* GeSe in R-3m, 2D sheet, N = 4 layers: HSE06 calculated bandgap energy 0.61 eV; vs measured: GeSe (Pnma): band gap 1.26 eV (nanostructure, 4 layers, diffuse reflectance)